{"formula": "Li1 Sb1 Te2(100)", "sg": "No. 113", "case": "11.0 Å thick", "xc": "HSE06 hybrid DFT", "remark": "doubtful: the cell's symmetry or starting geometry may have kept it from a lower structure", "electron affinity χ [eV]": 4.64}
{"formula": "zinc-blende SiGe", "sg": "F-43m", "case": "B substituting for Si, 1 in 16", "xc": "DFT-LDA", "remark": "doubtful", "energy of substitution [eV]": 0.76}
{"formula": "zinc-blende BP", "measured": "formation enthalpy -115 kJ/mol (give or take 0.024, from β-rhombohedral boron and white phosphorus, at 298 K, by fluorine combustion calorimetry)", "xc": "PET-OMat-S (machine-learned potential)", "formation enthalpy [eV atom⁻¹]": -0.42}
{"formula": "ordered In₀.₁₂₅Ga₀.₆₂₅Al₀.₂₅N", "sg": "No. 119", "xc": "rSCAN", "calculated widest band gap in the vicinity of the Fermi level [eV]": 2.290, "calculated energy separation between the highest filled and lowest empty states [eV]": 2.290}
{"formula": "M'-YTaO₄", "sg": "No. 13", "measured": "a = 5.108 Å (powder XRD, on the paper's own axes)", "xc": "DFT (PBE)", "unit-cell parameter a [Å]": 5.138, "unit-cell edge length b [Å]": 5.523, "unit-cell parameter c [Å]": 5.326}
{"formula": "BiSbSe2Te", "case": "sheet", "xc": "PET-MAD-S 1.6 (machine-learned potential)", "ΔE_mix vs. isostructural 2D Bi₂Se₂Te and 2D Sb₂Se₂Te [meV atom⁻¹]": -0.877}
{"formula": "tantalum niobium carbide (Ta₂NbC₃)", "sg": "No. 12", "xc": "DFT (PBEsol)", "volume [A^3/atom]": 11.0}
{"formula": "ordered HgS₀.₅Te₀.₅", "sg": "No. 160", "xc": "r²SCAN+D3(BJ)", "near-Fermi-level density of states (DOS, window half-width ≈ 0.2 eV) [states/eV per atom]": 0.063}
{"formula": "B1 N1", "sg": "No. 187", "case": "isolated sheet, 3 monolayers", "xc": "rev-vdW-DF2", "average nearest-neighbour interatomic distance [Å]": 1.450, "distance between the outermost atomic planes [Å]": 6.540, "mean interlayer d-spacing [Å]": 3.269}
{"formula": "gallium scandium aluminum nitride (Ga₃ScAl₂N₆)", "sg": "No. 157", "case": "(10-10) surface plane, 9.7 Å thick", "xc": "DFT (PBE)", "remark": "doubtful: it includes the strain energy of another functional's geometry", "surface energy σ [J m-2]": 2.04}
{"formula": "ordered AlP₀.₅As₀.₅", "sg": "No. 115", "case": "V_{Al}× center, 32-atom host supercell", "xc": "DFT-LDA", "remark": "doubtful: the moment doesn't fit the electron count, so bands are partly filled on this k-mesh", "total magnetic moment per cell [μ_B]": 1.667, "largest local spin magnetic moment μ_spin [μ_B]": 0.348}
{"formula": "C1 Hf1 N1 Ti1", "sg": "No. 160", "xc": "r2SCAN meta-GGA", "near-Fermi-level density of states (DOS, window half-width ≈ 0.4 eV) [states/eV per atom]": 0.265}
{"formula": "C2 Nb1 Si1", "sg": "No. 160", "xc": "r2SCAN meta-GGA", "lowest zone-center optical phonon frequency (negative if imaginary) [cm-1]": 151.8}
{"formula": "red ZnP₂(001)", "case": "18.4 Å thick", "xc": "HSE06@PBE", "ionisation energy [eV]": 5.46}
{"formula": "Ba2 Cs1 I2 P1", "sg": "No. 187", "case": "S_{I} center, 1 of 8 replaced", "xc": "PBE+D3", "total magnetic moment per cell [μ_B]": 1, "largest local spin magnetic moment μ_spin [μ_B]": 0.574}
{"formula": "Ba1 Nb1 O6 Sr1 Ti1", "sg": "No. 47", "xc": "DFT (PBE)", "mass density [g/cc]": 5.803, "average nearest-neighbour interatomic distance [Å]": 2.185, "unit-cell parameter a [Å]": 4.049, "unit-cell edge length b [Å]": 5.705, "unit-cell parameter c [Å]": 5.719, "average distance from Sr to its 12 nearest neighbors [Å]": 2.844}